Task: estimate the HSE06 result for tetragonal MnFe2CoNi2 (P4mm) (remark: doubtful: it includes the strain energy of another functional's geometry).
Answer: energy of formation 0.08 eV per atom

Task: estimate the r2SCAN+D4 result for monoclinic InCu7O4 (C2/m) (remark: doubtful: it includes the strain energy of another functional's geometry).
Answer: energy of formation -0.50 eV per atom

Task: estimate the HSE06+D3(BJ) result for Ta2W2O11 (R-3m) (remark: doubtful: it includes the strain energy of another functional's geometry).
Answer: energy of formation -2.41 eV per atom

Q: What does r2SCAN+D3(BJ)-ATM+SOC give for CaMgAu5 (I-4m2)?
A: The energy of formation is -0.58 eV per atom.

Q: What does HSE06 give for orthorhombic SnSeTe (Pnma) (remark: doubtful: it includes the strain energy of another functional's geometry)?
A: The energy of formation is -0.20 eV per atom.

Q: What does PBEsol give for rhombohedral Tl3WO3F3 (R3)?
A: The energy of formation is -1.90 eV per atom.

Task: estimate the PET-OMat-S+D3(BJ) (machine-learned potential) result for tetragonal ThP2S6 (P42/m).
Answer: energy of formation -0.95 eV per atom

Q: What does r²SCAN give for tetragonal LaScRhSi2 (I-4m2)?
A: The energy of formation is -0.97 eV per atom.

Task: estimate the r²SCAN result for Ni2AuCu (P4mm) (remark: doubtful: it includes the strain energy of another functional's geometry).
Answer: energy of formation 0.08 eV per atom

Q: What does rev-vdW-DF2 give for As2SSe2 (R-3m)?
A: The energy of formation is -0.17 eV per atom.

Task: estimate the PBEsol result for orthorhombic Co2Si (Pnma).
Answer: energy of formation -0.54 eV per atom
Measurements on it find a formation enthalpy of -27.6 kcal/mol, or -0.399 eV/atom (298 K, listed as formation energy).

Task: estimate the PET-OMat-S (machine-learned potential) result for orthorhombic NbV5IrAu (Pmm2).
Answer: energy of formation -0.23 eV per atom

Task: estimate the r²SCAN result for orthorhombic YInO3 (Pnma).
Answer: energy of formation -2.82 eV per atom

Task: estimate the mBEEF result for rhombohedral CsZnCdBO3Cl2 (R3).
Answer: energy of formation -2.01 eV per atom

Task: estimate the PET-MAD-S 1.6 (machine-learned potential) result for tetragonal LaRh2Si2 (I4/mmm).
Answer: energy of formation -1.16 eV per atom

Task: estimate the r2SCAN+SOC result for Ag3Sn (Cmcm) (remark: doubtful: it includes the strain energy of another functional's geometry).
Answer: energy of formation 0.09 eV per atom
In the lab, Ag3Sn (Pmmn) shows a formation enthalpy of -18.76 kJ/mol (298.15 K, solid-state EMF at 327-427 K).

Q: What does PBEsol give for Ti2PdCu2 (P4/nmm)?
A: The energy of formation is -0.33 eV per atom.

Task: estimate the r²SCAN result for tetragonal Pd4SiP (I41/amd).
Answer: energy of formation -0.53 eV per atom

Q: What does LDA give for Ca6CuPtAu (P312) (remark: doubtful: it includes the strain energy of another functional's geometry)?
A: The energy of formation is -0.38 eV per atom.

Q: What does PBEsol give for monoclinic ordered Cd0.25Hg0.25Zn0.5Se0.625S0.375 (Pm)?
A: The energy of formation is -0.51 eV per atom.

Q: What does HSE06 give for tetragonal Sr2MnO3F (P4/nmm) (remark: not the ground state; doubtful: it includes the strain energy of another functional's geometry)?
A: The energy of formation is -2.80 eV per atom.

Task: estimate the r²SCAN result for tetragonal Cs4TeHI (I4mm).
Answer: energy of formation -1.15 eV per atom

Task: estimate the LDA result for Co3AgCu3 (P63mc) (remark: doubtful: it includes the strain energy of another functional's geometry).
Answer: energy of formation 0.22 eV per atom

Q: What does MACE-MPA-0 (machine-learned potential) give for orthorhombic MnSnPb (Ima2)?
A: The energy of formation is 0.12 eV per atom.